DFT results

formula & space group & system & theory & remark & result & experiment \\
\hline
SrPbZr2O6 & Pmm2 & - & r2SCAN+rVV10 & doubtful & average electron effective mass 1.16 m_0 & - \\
BiMnO3 & R3 & - & r2SCAN & not the ground state & formation enthalpy -1.65 eV atom⁻¹ & - \\
Li2SnN2 & P-3m1 & - & MS2 & - & calculated lowest direct bandgap 2.600 eV & - \\
NiBr2 & R-3m & +2.4% biaxial strain in the (0001) plane & CHGNet 0.3.0+D3(BJ) (machine-learned potential) & without LO-TO splitting & highest Γ-point phonon frequency 150 cm⁻¹ & - \\
MoMn & R-3m & - & LAK & not the ground state; doubtful: it includes the strain energy of another functional's geometry & formation enthalpy 0.67 eV atom⁻¹ & - \\
CsRu2O6 & Fd-3m & - & TPSS & - & calculated E_gap 0.00 eV & - \\
CdMnO2 & C2/m & -0.8% uniaxial strain along [100] & PET-OMat-S (machine-learned potential) & doubtful & E(ε) − E(0) 0.372 meV atom⁻¹; uniaxial stress (+ tensile, − compressive) -1.132 GPa & - \\
cubic perovskite PbSnO3 & - & - & MS2 & - & calculated E_gap 1.90 eV & PbSnO3 (Fd-3m): band gap = 2.8 eV (powder, UV-vis diffuse reflectance) \\
ScTeCl & - & sheet & PBEsol & - & formation enthalpy -1.33 eV atom⁻¹ & - \\
In2GeSiO7 & Cm & +1% biaxial strain in the (001) plane & SevenNet-0 (machine-learned potential) & - & volume per atom 13.0 A^3/atom & - \\
Al4Se3S & P3m1 & -1.5% biaxial strain in the (0001) plane & PBE+D3(BJ) & - & calculated lowest direct bandgap 2.385 eV & - \\
Ni4HgGe & P-6m2 & - & WC & - & formation enthalpy -0.05 eV atom⁻¹ & - \\
wurtzite-derived orthorhombic ZnSnN2 & Pna21 & - & PBEsol & - & calculated E_gap 0.17 eV & - \\
Zn4HfGeSi2N8 & P1 & - & PBE & doubtful & hole effective mass (harmonic mean over directions) 1.808 m_0 & - \\
bcc Sb & - & - & PBEsol & - & mass density 7.853 g cm⁻³; ⟨dNN⟩ 3.222 Å; cell parameter a 3.720 Å; ⟨dNN⟩ (Sb site, 12-fold coordination) 3.388 Å & Sb (R-3m): density = 6.69 g/cm³ (300 K) \\
Ti3VO8 & P-4m2 & at 7.5 GPa & PBE & - & volume per atom 11.0 A^3/atom & - \\
MoRe6Co & P-6m2 & - & PBEsol & - & volume per atom 14.1 A^3/atom & - \\
GaAlAs2 & P-4m2 & - & PBEsol & without LO-TO splitting & highest Γ-point phonon frequency 383 cm⁻¹ & - \\
HgVSbO4 & P4322 & - & PBE+U & - & cell parameter a 7.083 Å; cell parameter along the c axis 9.369 Å & - \\
Li2MnF6 & P-31c & - & r2SCAN & doubtful: it includes the strain energy of another functional's geometry & total-energy difference E − E_P-3m1 -16.92 meV atom⁻¹ & - \\
HfZrNi2Al2 & Amm2 & +2% biaxial strain in the (001) plane & PET-OMat-S (machine-learned potential) & - & E(ε) − E(0) 8.423 meV atom⁻¹; average in-plane stress (tensile positive) 4.120 GPa & - \\
K3Cl2Br & P-3m1 & -2% biaxial strain in the (0001) plane & PBE & doubtful & cell parameter along the c axis 7.292 Å; maximum first-shell bond length around bromine 3.646 Å & - \\
Cd3SSe2 & Cm & -1.5% uniaxial strain along [001] & PBEsol & - & volume per atom 26.9 A^3/atom & - \\
RuRhAl2 & Pm & - & PET-MAD-S 1.6 (machine-learned potential) & - & formation enthalpy -0.99 eV atom⁻¹ & - \\
GeSSe & - & 2D slab & LDA & doubtful & WF 6.00 eV & - \\
In3PAs2 & Imm2 & - & LDA & doubtful & Debye temperature from elastic constants 251.1 K & - \\
Sn4S4Te3Se & - & 2D slab & LDA & - & WF 5.12 eV & - \\
Ruddlesden–Popper Ba3Zr2O7 & - & - & HSE06 & - & calculated E_gap 4.68 eV & - \\
InGaAlP3 & P3m1 & - & PBEsol & - & average electron effective mass 0.12 m_0 & - \\
TiVGe2 & Pmm2 & - & r2SCAN & - & DOS within ~0.2 eV of EF 0.597 states/eV per atom; average vF 4.420 10⁵ m/s & - \\
Al5BN3P3 & Cm & - & PBEsol & - & formation enthalpy -0.53 eV atom⁻¹ & - \\
BiPb & R-3m & - & LDA (VWN) & doubtful & DOS within ~0.2 eV of EF 0.686 states/eV per atom & - \\